Computed values

We ran CHGNet 0.3.0 (machine-learned potential) on H4Pb2CuO4Cl2 (P4mm) (-1% biaxial strain in the (001) plane) and found that its mean atomic volume is 15 Å³/atom. Experiment gives unstrained H4Pb2CuO4Cl2 (P4mm) a volume of 14.63 Å³/atom (diffraction).
We ran DFT-PBE on YFO (R-3) and found that its mean atomic volume is 11 Å³/atom. When YFeO3 (Pnma) is measured, the volume is 11.19 Å³/atom (diffraction).
We ran PBE+U on KFeSi2O6 (C2/c) and found that its mean atomic volume is 12 Å³/atom.
We ran DFT-PBEsol on Ru3Co (Imm2) (-3% uniaxial strain along [010]) and found that its mean atomic volume is 12 Å³/atom.
We ran DFT (r2SCAN) on Zr6TiGeO16 (C2) (-3.6% biaxial strain in the (001) plane) and found that its mean atomic volume is 11 Å³/atom.
We ran DFT-PBEsol on RuNi3Ge2Si2 (Pm) and found that its mean atomic volume is 13 Å³/atom.
When VPtTe4 (P2/m) is calculated with PET-OMat-S (machine-learned potential), the mean atomic volume is 27 Å³/atom.
We ran DFT-PBEsol on Ga5AlAs6 (Cm) and found that its mean atomic volume is 23 Å³/atom.
We ran DFT-PBEsol on thorium dodecaboride (Fm-3m) (+2.4% biaxial strain in the (111) plane) and found that its mean atomic volume is 9 Å³/atom.
When ZrSi2O6 (C2) is calculated with PET-OMat-S (machine-learned potential), the mean atomic volume is 16 Å³/atom.
We ran SevenNet-l3i5 (machine-learned potential) on ordered Ge0.5Si0.5C (P3m1) and found that its mean atomic volume is 11 Å³/atom.
We ran EAM (force field) on Ti2W5 (Fmmm) (+2% uniaxial strain along [100]) and found that its mean atomic volume is 16 Å³/atom.
We ran rigid-ion Morse (force field) on ordered BaZr0.5Ti0.5O3 (Pmm2) (-0.5% biaxial strain in the (010) plane) (remark: doubtful) and found that its mean atomic volume is 14 Å³/atom.
We ran EAM (force field) on Co10Pd5Ni (Pm) and found that its mean atomic volume is 12 Å³/atom.
When ordered Ge0.75Sn0.25 (P2_1/m) (-0.8% biaxial strain in the (001) plane) is calculated with DFT-PBEsol, the mean atomic volume is 25 Å³/atom.
We ran DFT (r2SCAN) on In7AlP7As (Pm) (+1% biaxial strain in the (001) plane) and found that its mean atomic volume is 26 Å³/atom.
We ran DFT-PBEsol on B2 CuZr and found that its mean atomic volume is 17 Å³/atom.
When CaZnO2 (P-4m2) (-1.5% biaxial strain in the (001) plane) is calculated with MACE-MPA-0+D3(BJ) (machine-learned potential), the mean atomic volume is 13 Å³/atom.
When MnFe2Si (Fm-3m) (+2.4% uniaxial strain along [111]) is calculated with DFT-PBEsol, the mean atomic volume is 11 Å³/atom. Experiment gives unstrained MnFe2Si (Fm-3m) a volume of 10.92 Å³/atom (diffraction).
We ran PET-OMat-S (machine-learned potential) on Zn2InGaO5 (P6_3/mmc) (+3% biaxial strain in the (0001) plane) and found that its mean atomic volume is 13 Å³/atom.
We ran MACE-MPA-0+D3(BJ) (machine-learned potential) on t-hafnium(IV) oxide (at 20 GPa) and found that its mean atomic volume is 10 Å³/atom. Experimentally, HfO2 (P21/c) at ambient pressure has a volume of 11.53 Å³/atom (diffraction).
When TaTi3Si4 (Pmmm) is calculated with optB86b-vdW, the mean atomic volume is 15 Å³/atom.
We ran PET-OMAD-S (machine-learned potential) on WTiO4 (Cmmm) and found that its mean atomic volume is 11 Å³/atom.
When Ta2Mo2O11 (R-3m) (+1.5% uniaxial strain along [11-20]) is calculated with PBE+D3(BJ), the mean atomic volume is 16 Å³/atom.
When ordered Na0.25Rb0.75H (Pmmm) (-0.5% uniaxial strain along [010]) is calculated with DFT-PBE, the mean atomic volume is 24 Å³/atom.
We ran PET-MAD-S 1.6 (machine-learned potential) on Hf5ZrN6 (P-6m2) and found that its mean atomic volume is 12 Å³/atom.
We ran PET-OMAD-S+D3(BJ) (machine-learned potential) on Bi2Te2S (R-3m) (+2.4% biaxial strain in the (0001) plane) and found that its mean atomic volume is 29 Å³/atom. In experiments on unstrained Bi2Te2S (R-3m), the volume is 32.29 Å³/atom (diffraction).
When hcp elemental ruthenium is calculated with GFN1-xTB (tight binding), the mean atomic volume is 14 Å³/atom. As measured, Ru (P63/mmc) has a volume of 13.55 Å³/atom (diffraction).
We ran LAK on rock-salt YP (Fm-3m) and found that its mean atomic volume is 24 Å³/atom. Experimentally, YP (Fm-3m) has a volume of 22.57 Å³/atom (diffraction).
When TiGeO4 (Cmmm) is calculated with DFT-PBEsol, the mean atomic volume is 10 Å³/atom.
When ordered Hf0.25Ti0.75O2 (C222) (+1.5% uniaxial strain along [100]) is calculated with GFN1-xTB (tight binding), the mean atomic volume is 11 Å³/atom.
When Pb4SnSeTe4 (Imm2) (+2.4% uniaxial strain along [001]) is calculated with DFT-PBE, the mean atomic volume is 34 Å³/atom.